[DFT-PBE] cubic PbTiO3: volume = 12.5 Å³/atom; vs experiment: PbTiO3 (P4mm): volume 12.63 Å³/atom (diffraction)
[DFT-PBEsol] Ge2Si (I-4m2), +1% biaxial strain in the (110) plane: volume = 22.2 Å³/atom
[DFT-PBE] InAlO3 (Pm-3m): volume = 10.3 Å³/atom
[r2SCAN+rVV10] Ni3Zn (Pm-3m): volume = 10.9 Å³/atom
[DFT (LDA)] SbB3N4 (P-6m2): volume = 10.7 Å³/atom
[rigid-ion Morse (force field)] TiSi2O6 (C2): volume = 14.4 Å³/atom
[rigid-ion Morse (force field)] SnGe2SiO8 (P3), at 15 GPa: volume = 15.8 Å³/atom
[DFT-PBE] L10 NiFe (P4/mmm), +0.75% uniaxial strain along [001]: volume = 11.3 Å³/atom; vs experiment: unstrained NiFe (P4/mmm): volume 11.49 Å³/atom (diffraction)
[DFT-PBEsol] Ti4Si3Ge (Pmmm), +1% biaxial strain in the (010) plane: volume = 14.6 Å³/atom
[SevenNet-l3i5 (machine-learned potential)] SiNb2N3 (P-3m1): volume = 9.8 Å³/atom
[r2SCAN+D3(BJ)] ordered MoS0.5Se1.5 (Imm2), -1% biaxial strain in the (010) plane: volume = 19.5 Å³/atom
[MACE-MPA-0 (machine-learned potential)] MnFePtNi (Pmmm), -1.6% biaxial strain in the (001) plane: volume = 12.9 Å³/atom
[PBEsol+SOC] PbZnTe2 (P-4m2): volume = 36.0 Å³/atom
[revPBE+D3] PbSiC2 (P6_3mc): volume = 14.2 Å³/atom
[PET-OMat-S (machine-learned potential)] B82 Ni2In: volume = 14.0 Å³/atom; vs experiment: volume 12.97 Å³/atom (diffraction)
[DFT (LDA)] CoNiGe4 (R-3m), +1% uniaxial strain along [0001]: volume = 14.4 Å³/atom
[DFT-PBE] ordered Sn0.5Ge0.25Si0.25 (R3m), +2.4% biaxial strain in the (0001) plane: volume = 30.1 Å³/atom
[PET-OMat-S (machine-learned potential)] SnSi5C4Ge2 (P3m1), -1.5% uniaxial strain along [1-100]: volume = 14.5 Å³/atom
[DFT-PBE] Er6MnSi2S14 (P3): volume = 20.4 Å³/atom
[RPBE] B2 FeSi: volume = 10.7 Å³/atom
[SCAN] rhombohedral KNbO3 (R3m): volume = 13.2 Å³/atom; vs experiment: KNbO3 (P4mm): volume 12.98 Å³/atom (diffraction)
[DFT-PBEsol] LaAl2Ge2 (P-3m1): volume = 22.1 Å³/atom; vs experiment: volume 22.43 Å³/atom (diffraction)
[DFT-PBE] Ag6AlBi (Pmm2), -0.75% uniaxial strain along [010]: volume = 19.3 Å³/atom
[DFT-PBEsol] CoCu (Pmmn): volume = 10.8 Å³/atom
[DFT-PBE] ordered Al0.5Ga0.5Sb (P3m1): volume = 30.1 Å³/atom
[rev-vdW-DF2] W3MoSe8 (P-6m2): volume = 21.1 Å³/atom
[GFN1-xTB (tight binding)] BP (P63/mmc): volume = 15.7 Å³/atom; vs experiment: BP (F-43m): volume 11.68 Å³/atom (diffraction)
[DFT-PBEsol] CdZnHg2Te4 (P-42m), +1% uniaxial strain along [001]: volume = 32.9 Å³/atom
[MACE-MPA-0 (machine-learned potential)] Ni2CuSn (P3m1), -4.5% biaxial strain in the (0001) plane: volume = 12.8 Å³/atom; vs experiment: unstrained Ni2CuSn (Fm-3m): volume 13.05 Å³/atom (diffraction)
[DFT-PBEsol] YSc2In3N6 (C2/m), +1.6% uniaxial strain along [010]: volume = 12.5 Å³/atom
[DFT-r2SCAN] GeZr3O8 (I4/mmm): volume = 10.5 Å³/atom; vs experiment: GeZr3O8 (I-42m): volume 10.91 Å³/atom (diffraction)
[PBE+D3(BJ)] zincblende GaSb (F-43m): volume = 28.8 Å³/atom